Simulation summary

* Hf2GeSiSe2 in P-4m2: DFT (PBE) average volume per atom 19 Å³/atom
* kesterite copper zinc tin selenide, uniaxial [001] strain of -0.75%: DFT (PBEsol) strain energy per atom 0.155 meV/atom, axial stress under uniaxial loading (tensile positive) -0.286 GPa
* AlGa3N4 in P-43m, +3% equibiaxial strain in (110): DFT-LDA ρ_calc 5.329 g/cc, average nearest-neighbor distance ⟨d_NN⟩ 1.924 Å, shortest bond length from Ga to its first coordination sphere 1.947 Å, first-shell Ga bond distance (max.) 1.977 Å, lattice strain perpendicular to the (110) planes -1.477 %
* Mn2HgSn in Pmmm, +4.5% biaxial strain in the (100) plane: DFT (PBE) average volume per atom 19 Å³/atom
* purple gold (AuAl2), uniaxial [111] strain of -1%: EAM (force field) average volume per atom 20 Å³/atom [measured: unstrained AuAl2 (Fm-3m): volume = 18.00 Å³/atom (diffraction)]
* WNbS3Se in P3m1, +1.2% equibiaxial strain in (0001): GFN1-xTB (tight binding) strain energy per atom 2.919 meV/atom, average in-plane stress (tensile positive) 2.093 GPa
* GaAlAs2 in Cm: DFT (PBEsol) ρ_calc 4.451 g/cc, average nearest-neighbor distance ⟨d_NN⟩ 2.459 Å
* RbSbP2 in Fd-3m: DFT (r2SCAN) electronic density of states near the Fermi level (within about 0.2 eV) 0.929 states/eV per atom